Computed values

1. WMoTe4 [P-6m2], +1.6% uniaxial strain along [1-100]: GW (G0W0 from PBE) (remark: doubtful) calculated E_g (direct) 1.674 eV
2. GeNiSi [F-43m]: WC near-Fermi-level density of states (DOS, window half-width ≈ 0.2 eV) 0.332 states/eV per atom, average v_F 7.501 10⁵ m/s
3. zinc-blende GaSb, (001) in-plane biaxial strain of +4.5%: vdW-DF2 softest optical mode frequency at q = 0 (negative if unstable) 161.8 cm-1
4. Ta-W compound Ta2W3 [Fmmm], uniaxial strain ε = -1% along [100]: GGA-PBEsol distance from Ta to its farthest first-shell neighbor 3.311 Å, avg. transverse strain ε_T 0.313 %
5. In2Te3 (indium telluride) [C2/m]: rev-vdW-DF2 (remark: doubtful: it includes the strain energy of another functional's geometry) energy difference ΔE with respect to the R-3m phase 40.29 meV per atom
6. spinel Ni2O4Zn, ferromagnetic (001) planes stacked antiferromagnetically: GGA-PBEsol calculated band gap 0.00 eV
7. MgZn3O4 [Cm], +3% biaxial strain in the (001) plane: PW91 hole effective mass (harmonic mean over directions) 0.599 m_0, elastic strain energy 11.42 meV per atom, average in-plane stress (σ_xx + σ_yy)/2 (tensile > 0) 4.840 GPa
8. BaAl2TiO6 (barium aluminum titanium oxide) [R32]: SevenNet-0+D3(BJ) (machine-learned potential) formation enthalpy -2.81 eV/atom
9. TiNbAlC [P-6m2]: GGA-PBEsol mean atomic volume 13.9 A^3/atom
10. O3SbTi [P4mm]: rev-vdW-DF2 (remark: not the ground state) near-Fermi-level density of states (DOS, window half-width ≈ 0.4 eV) 0.399 states/eV per atom, maximum spin magnetic moment on a single atom 0.517 μ_B
11. MoGeSi [Cmcm], +1% biaxial strain in the (010) plane: PET-MAD-S 1.6 (machine-learned potential) elastic strain energy 3.871 meV per atom, average in-plane stress (σ_xx + σ_yy)/2 (tensile > 0) 4.370 GPa
12. YScAlN3 [Imm2], at 4 GPa: GGA-PBE (remark: doubtful) conduction-band effective mass 0.29 m_0
13. Rh2O3(III)-type In2O3, (001) in-plane biaxial strain of +1.5%: GGA-PBE mean atomic volume 13.3 A^3/atom [expt.: unstrained In2O3 (R-3c): volume = 12.61 Å³/atom (diffraction)]
14. Co3PdNi2 [P3m1]: GGA-PBE mean atomic volume 11.8 A^3/atom
15. CrCl3, sheet: LDA calculated band gap 1.58 eV
16. PtNiCuAl3 [P3m1], on the lattice of CoNiCuAl3: GGA-PBEsol near-Fermi-level density of states (DOS, window half-width ≈ 0.2 eV) 0.227 states/eV per atom, direction-averaged Drude plasma frequency 6.026 eV, Drude ħω_p (ab-plane component) 6.488 eV, unscreened plasma frequency along c 4.976 eV, (ρλ)_avg over directions 12.38 10⁻¹⁶ Ω m², basal-plane ρλ 10.72 10⁻¹⁶ Ω m²
17. chalcopyrite CuGaTe2 [I-42d]: GGA-PBE a-axis length 6.093 Å, cell length c 12.16 Å, ρ 5.715 g/cc, average nearest-neighbor distance 2.615 Å, minimum first-shell distance around Cu 2.592 Å, distance from Cu to its farthest first-shell neighbor 2.592 Å [expt.: a = 6.013, c = 11.93 Å (chalcopyrite, 298 K), density = 5.99 g/cm³ (chalcopyrite)]
18. ordered W0.5Mo0.5Co3 [P4/mmm]: TPSS net spin moment 0.23 μB per atom
19. Ge2S5Sc2 [P-3m1]: HSE calculated band gap 1.36 eV
20. ordered W0.25Mo0.75S0.75Se1.25 [P3m1]: GFN1-xTB (tight binding) (remark: doubtful: it relaxed to a cell whose proportions differ from the given one's by over 8%) conduction-band effective mass 0.97 m_0
21. LaLi2AlO4 (lanthanum lithium aluminum oxide) [C2/m], at 10 GPa: GGA-PBE hole effective mass (harmonic mean over directions) 1.266 m_0
22. Mg3VO4 [Pm-3m]: GGA-PBEsol a-axis length 4.222 Å, ρ 4.145 g/cc, average nearest-neighbor distance 2.111 Å
23. PbSnO2 (lead tin oxide), nanosheet: GGA-PBEsol in-plane ⟨Y_2D⟩ 26.14 N/m
24. GeHfO8Sn2 [Pmmm], +1.6% biaxial strain in (100), no Poisson relaxation: PBE0@PBE calculated E_g (direct) 3.456 eV